Compound, Symmetry, System, Theory, Result, measured
Ti6ON, P-31c, -, r2SCAN, crystal density 4.84 g/cm³; decomposition energy (negative if stable) 17 meV/atom; cohesion energy 5.77 eV per atom; DOS at the Fermi level 0.48 per eV per atom, -
Sc3ON, Fddd, -, r2SCAN, magnetic moment 0.0 μB/atom, -
PbCaSr2Se4, P4/mmm, -, r²SCAN+rVV10, magnetic moment 0.0 μB/atom, -
rhombohedral As2Te3, -, temperature: 300, Boltzmann equation in r²SCAN+rVV10, "average frequency-normalised phonon linewidth at 300 K (Boltzmann transport, r2SCAN) 36.84 %", -
Hf3B4Se, P-6m2, (0001) surface, r2SCAN, specific surface energy 1.2 J m⁻², -
TaCsI6, C2/c, (201) slab, r²SCAN+rVV10, specific surface energy 0.2 J m⁻², -
NH4Ga3F9, P6_3mc, -, r2SCAN, average volume per atom 11 Å3/atom, -
Al2Zn, P4/nmm, -, r²SCAN+rVV10, crystal density 4.30 g/cm³; decomposition energy (negative if stable) 20 meV/atom; cohesion energy 3.04 eV per atom; DOS at the Fermi level 0.33 per eV per atom, -
ordered Cs0.5K0.5I, P4/mmm, -, G0W0 with spin-orbit coupling, computed bandgap energy 5.8 eV, -
HfPbO3, R3c, -, r²SCAN+rVV10, magnetic moment 0.0 μB/atom, -
Ti3Y2O9, P2_1/c, -, r2SCAN, formation enthalpy -3.5 eV per atom, -
In2CuS4, Fd-3m, -, r2SCAN, lowest principal value of ρe-ph at 300 K from the r2SCAN functional 42.91 μΩ-cm, -
Be4Si11H21, P-1, -, r2SCAN, average volume per atom 16 Å3/atom, -
Cs4CdGa12Sb6P4, R-3, -, r2SCAN, crystal density 5.43 g/cm³; decomposition energy (negative if stable) 45 meV/atom; cohesion energy 2.84 eV per atom, -
K6AlO3, P-1, -, PBEsol, formation enthalpy -1.4 eV per atom, -
NiP2, Pbca, -, r2SCAN, magnetic moment 0.0 μB/atom, -
BaTl4Se7, P4/mbm, -, r²SCAN+rVV10, modulus of elasticity in shear 20 GPa; Young's modulus 50 GPa, -
C40 VSi2, P6_222, -, r2SCAN, bulk modulus B 188 GPa, "bulk modulus 167.2 GPa (single crystal, Hill average of measured single-crystal elastic constants)"
ScYTe3Se, P-1, -, HSE06, computed smallest valence-to-conduction band separation at the same k-point 0.78 eV, -
Al18Fe7WSi4, R3, -, r2SCAN, crystal density 4.65 g/cm³; cohesion energy 4.21 eV per atom; DOS at the Fermi level 0.163 per eV per atom, -
UKS3, Pnma, -, r2SCAN, formation enthalpy -1.6 eV per atom, -
BeSnP2, I-42d, (100) surface, r2SCAN, IP 5.5 eV, -
ZnO, F-43m, -, DD-RSH-CAM with spin-orbit coupling, computed DD-RSH-CAM minimum direct gap minus fundamental gap 0.00 eV, -
LiWOF4, P4/n, temperature: 300, r²SCAN+U, "four-phonon scattering fraction for heat-carrying modes at 300 K from the Boltzmann transport equation with r2SCAN+U 25.9 %; phonon mean free path at 50% cumulative lattice thermal conductivity at 300 K (BTE, r2SCAN+U) 6.3 nm", -